CrFe2Rh [I4/mmm] | WC (remark: doubtful) | net magnetization: 0.54 μ_B/atom
Ta7Ni [I4/mmm], at 4.5 GPa | LDA | electronic DOS in a window of about ±0.2 eV centered on the Fermi energy: 0.734 states/eV per atom
HfZrPt2Pd4 [P4/mmm], -0.8% biaxial strain in the (110) plane | PBEsol | calculated band gap: 0.00 eV
InGa2TeSe2, sheet, uniaxial ΔL/L_0 = +3% along the in-plane direction orthogonal to a shortest lattice vector | SCAN | directionally averaged hole effective mass (harmonic mean): 0.250 m0
trigonal Sc3Cu3SeS5 [P31m] | PBEsol | atomic volume: 18.0 Å3/atom
trigonal TiNbInC [P-3m1] | PBEsol | ΔE_f: -0.65 eV/atom
NiPt2Cu3 [Pmmm] | EAM (force field) | polycrystalline shear modulus in the Voigt-Reuss-Hill approximation: 48.62 GPa | aggregate Young's modulus Y (VRH): 132.8 GPa | Poisson's ratio ν_H in the Hill approximation: 0.366 | longitudinal acoustic velocity (polycrystalline average): 3.973 km/s | polycrystalline transverse sound velocity: 1.829 km/s | Debye temperature from elastic constants: 266.6 K
tetragonal LiAlTiSe4 [I-4] | HSE06 | onset of the high-absorption region (α ≥ 10/μm): 2.977 eV | reflectivity at 589 nm: 19.92 % | refractive index at a wavelength of 589 nm: 2.612 | optical extinction coefficient at a wavelength of 589 nm: 0.000 | refractive index at a wavelength of 193 nm: 2.093 | optical extinction coefficient at a wavelength of 193 nm: 0.989
orthorhombic CS2 [Pnma] | PET-MAD-S 1.6+D3(BJ) (machine-learned potential) | atomic volume: 25.4 Å3/atom
monoclinic Sc2In2P3F3 [C2] | HSE06 | calculated band gap: 1.17 eV
pyrite-type MgSe2 | rSCAN | electron effective mass m*: 0.67 m0
rhombohedral Ni4AgCuAl2 [R-3m] | PET-OMat-S (machine-learned potential) | atomic volume: 12.3 Å3/atom
tetragonal Co2B [I4/mcm], (001)-plane biaxial strain: -1.2% | PBEsol | lattice parameter a: 4.843 angstrom | c: 4.232 angstrom | crystallographic density D_x: 8.612 g/cm3 | mean nearest-neighbor separation: 2.090 angstrom | shortest B–neighbor distance in the first coordination shell: 2.090 angstrom | longest B bond length in the first coordination shell: 2.116 angstrom [measured: unstrained Co2B (I4/mcm): a = 5.014, c = 4.219 Å (Guinier powder XRD), density = 8100 kg/m³]
GdNi2P2 [I4/mmm], +1.6% uniaxial strain along [100] | MACE-MPA-0 (machine-learned potential) | atomic volume: 14.5 Å3/atom
monoclinic Mg3Zn3S2Se4 [Cm] | r²SCAN | calculated band gap: 2.57 eV
Y3Co2Zn [P4/mmm] | PBEsol | compression modulus: 83 GPa
rhombohedral PdPt2Sb2 [R-3m], -2% strain applied along the [11-20] axis | SG4 | electronic DOS in a window of about ±0.2 eV centered on the Fermi energy: 0.361 states/eV per atom | strain energy: 1.358 meV/atom | stress along the uniaxial loading direction (positive for tension): -1.107 GPa
NbNi2Al8 [Immm], +4.5% biaxial strain in the (100) plane | r²SCAN | calculated band gap: 0.00 eV
orthorhombic YPdGeSi [Cmcm], biaxially strained by +1.5% in the (010) plane, cell otherwise fixed | r²SCAN | electronic DOS in a window of about ±0.2 eV centered on the Fermi energy: 0.287 states/eV per atom | strain energy: 5.360 meV/atom | direction-averaged in-plane stress σ_ip (positive for tension): 3.074 GPa
rhombohedral NaCl [R3m], (11-20)-plane biaxial strain: +3% | TASK | electron effective mass m*: 0.53 m0
Sr2SnO2S2 [C2/m] | PBEsol | Debye temperature from elastic constants: 314.1 K
tetragonal Ti5Ni3 [P4/mmm] | r²SCAN | ΔE_f: -0.30 eV/atom
cubic CuPo [F-43m] | HSE06 | atomic volume: 27.9 Å3/atom
orthorhombic AgSbTe2 [Amm2], at the lattice parameters of AuSbTe2 | mBEEF | electronic DOS in a window of about ±0.2 eV centered on the Fermi energy: 0.423 states/eV per atom | mean Fermi speed: 6.796 10⁵ m/s
rhombohedral Ni2Te3 [R-3m], P = 4.5 GPa | MS-PBEl | electronic DOS in a window of about ±0.2 eV centered on the Fermi energy: 0.531 states/eV per atom
orthorhombic ordered K0.5Na0.5NbSe3 [Cmm2] | r²SCAN | ΔE_f: -1.00 eV/atom
monoclinic AuInGeSe2S2 [C2], -0.8% strain applied along the [100] axis | PBEsol0 | calculated direct band gap: 2.292 eV
orthorhombic Mo3Al3Co2 [Pmm2] | r²SCAN | electronic DOS in a window of about ±0.2 eV centered on the Fermi energy: 0.730 states/eV per atom | spin polarisation near the Fermi level: -24.09 % | max. atomic spin moment m_s: 0.979 Bohr magnetons
cubic MnAl [Pm-3m], +1.5% strain applied along the [111] axis | HSE06 | electronic DOS in a window of about ±0.2 eV centered on the Fermi energy: 0.316 states/eV per atom | spin polarisation near the Fermi level: -34.82 % | max. atomic spin moment m_s: 3.466 Bohr magnetons [measured: unstrained MnAl (τ, P4/mmm): ordered moment = 1.94 μB (for Mn)]
triclinic ZnIn3AsTe4 [P1], 44% unlike-species pairs, P1 ordering | PET-OMat-S (machine-learned potential) | atomic volume: 34.0 Å3/atom
CaTiN2O8 [P-3] | MACE-MPA-0 (machine-learned potential) | compression modulus: 72 GPa
rhombohedral Al7Sb5As2 [R3m] | HSE06 | calculated direct band gap: 1.147 eV